First-principles data

Crystal; Symmetry; Case; Functional; Remark; Result; observed
B3Al3PSb5; P3m1, No. 156; -; PET-MAD-S 1.6 (machine-learned potential); -; bulk modulus 72 GPa; -
GaAlSb2; P-4m2, No. 115; at a pressure of 2 GPa; PET-OMAD-S (machine-learned potential); -; lowest optical phonon at the zone centre (negative if imaginary) 55.13 cm⁻¹; -
TiTeO4; Cmmm, No. 65; -; PBEsol; -; lowest optical phonon at the zone centre (negative if imaginary) -317.1 cm⁻¹; -
IrRhAl2; P4/mmm, No. 123; -; MACE-MPA-0 (machine-learned potential); -; energy of formation -1.0 eV per atom; -
rock-salt scandium(III) nitride; Fm-3m, No. 225; +3% (111) biaxial strain; PBE0; doubtful: the step to a band edge, which was taken from another method's bands, may not hold here; calculated band gap 1.5 eV; unstrained ScN (rock salt, Fm-3m): band gap = 1.2 eV (ARPES)
Pd2GeSi; P21; -; PBE; -; volume 16 Å³ per atom; -
zinc-blende ZnSe; F-43m, No. 216; +2.4% (001) biaxial strain; PBEsol0; -; calculated band gap 2.5 eV; unstrained ZnSe (zincblende, F-43m): band gap = 2.67 eV
K3Bi; Fm-3m; at 2 GPa; LDA; doubtful; hole mass (harmonic mean over directions) 0.729 m_e; -